First-principles data

In2Al3As5 [R3m], (11-20) surface plane, 8.3 Å film by PBEsol => avg. NN distance rNN 2.493 Å, film thickness (nucleus to nucleus) 7.172 Å, separation of the closest pair of atoms 2.430 Å
HfZr4N5 [R-3m], N-site B (site 3 of 3), 5% B by PBEsol => density of states N(E) averaged over approximately EF ± 0.4 eV 0.308 states/eV per atom
MgAlInS4 [Imma] by r²SCAN (remark: doubtful: it includes the strain energy of another functional's geometry) => E_form -1.2 eV/atom
Zr2S3Se [P3m1] by PBE+D3(BJ) => calculated largest energy gap near the Fermi level 0.466 eV, calculated E_LUMO − E_HOMO 0.466 eV
Al5P4As [R3m], (11-20) surface, 7.9 Å film by LDA => ionization potential 6.0 eV
Mg2Zn3O5 [R-3m], Zn-site Ag (site 2 of 2), 1 in 12 by PBEsol+U => net spin magnetization integrated over the cell 0.989 μ_B, highest spin magnetic moment among all atomic sites 0.343 μ_B
HfTiN2 [Pmmn] by PBE => unit-cell parameter a 3.125 Å, cell length b 4.414 Å, unit cell dimension c 6.227 Å, mass per unit volume 9.834 g/cm³, avg. NN distance rNN 2.170 Å, separation of the closest pair of atoms 2.140 Å
HfZr3Nb2N6 [P-6m2] by MACE-MPA-0 (machine-learned potential) => stiffness matrix element C44 140.6 GPa, Poisson's ratio (Voigt–Reuss–Hill average) 0.270
carbon [I41/amd], substitutional Ga impurity, under -1% of biaxial strain in the (001) plane, 1 in 32 by PBE (remark: doubtful: it includes the strain energy of another functional's geometry) => energy of substitution 8.9 eV
delafossite copper indium oxide, In-site Co, 1 in 7 by PBE => energy of substitution 2.3 eV
bismuth telluride [R-3m], 2D sheet, 2 layers by LDA => conduction band minimum below the vacuum level 4.7 eV [observed: Bi2Te3 (R-3m): electron affinity = 5.2 eV]
FeCoSi4 [R-3m] by PBE (remark: without LO-TO splitting) => highest phonon wavenumber at q = 0 (without LO–TO splitting) 358 cm^-1
gallium fluoride [R-3c], neutral F interstitial, 32-atom cell by PBEsol => net spin magnetization integrated over the cell 1 μ_B, highest spin magnetic moment among all atomic sites 0.529 μ_B
Na3AlP2 [C2/c], neutral Na interstitial, 24-atom cell, from the pure elements by PBEsol => formation energy E_f 1.0 eV
AlInO3 [R3c] by LDA => mean high-frequency relative permittivity 4.132, orientationally averaged refractive index in the long-wavelength limit 2.033, optical birefringence (extraordinary minus ordinary) -0.064
ScInN2 [P3m1], neutral In-site vacancy (site 2 of 3), 36-atom cell, from the pure elements by PBE (remark: doubtful) => formation energy E_f 4.4 eV
Mg2Zn5O7 [R3m], Al substituting for Mg (site 2 of 2), 1 in 6 by r²SCAN => calculated largest energy gap near the Fermi level 1.067 eV, calculated E_LUMO − E_HOMO 0.000 eV
TiVC2 [P4/mmm], (110) surface, 12.6 Å film by PBEsol => workfunction 4.2 eV
ZrSnSe4 [P2/m], 2D sheet, 3 layers by PBE+D3(BJ) => workfunction 5.8 eV
PbSnOF2 [Pmmn] by SevenNet-0 (machine-learned potential) => E_form -1.9 eV/atom
monoclinic hafnium oxide [P21/c], (001) surface plane, 10.3 Å film by HSE06 => conduction band minimum below the vacuum level 2.8 eV [observed: HfO2 (phase not stated): electron affinity = 2.7 eV]
TaOs2Al [Fm-3m], (110) surface plane, 6.5 Å film by PBE (remark: doubtful: it includes the strain energy of another functional's geometry) => surface energy 2.8 J/m^2
BiSbSeTe2 [C2/m], 2D sheet, 1 layer by PBEsol => ionization potential 5.1 eV
rocksalt scandium phosphide [Fm-3m], neutral P-site vacancy, 32-atom cell by PW91 => density of states N(E) averaged over approximately EF ± 0.4 eV 0.248 states/eV per atom
4H-copper [P63/mmc], neutral single vacancy (site 1 of 2), 36-atom cell by LDA => density of states N(E) averaged over approximately EF ± 0.4 eV 0.280 states/eV per atom
NiTi2 [Fm-3m], neutral Ti vacancy, 24-atom cell by PBEsol => mean outward relaxation of the nearest neighbours around the defect 0.109 Å, greatest distance moved by any host atom 0.190 Å
InBP2 [R3m], (11-20) surface plane, 7.2 Å film by PBEsol => conduction band minimum below the vacuum level 4.5 eV
Hf3Si3N8 [R3], neutral N vacancy (next to 3 Si), 28-atom cell, from the pure elements by PBE (remark: doubtful) => formation energy E_f 4.5 eV
wurtzite SiGe, (10-10) surface plane, 10.1 Å film, hydrogen-capped by PBE => conduction band minimum below the vacuum level 3.6 eV
Heusler LuCu2In [Fm-3m], (110) surface, 9.3 Å film by PBE => workfunction 3.9 eV
Si2GeO6 [C222] by PBEsol => mass per unit volume 2.830 g/cm³, avg. NN distance rNN 1.630 Å, unit-cell parameter a 5.143 Å, cell length b 9.048 Å, unit cell dimension c 5.670 Å, average distance from Si to its 4 nearest neighbors 1.618 Å
Mo2SeS3 [Cm], 2D sheet, 2 layers by PBE0@PBE => calculated band gap 2.3 eV [observed: Mo2SeS3 (alloy, P63/mmc): optical gap = 1.79 eV (1 layer, photoluminescence)]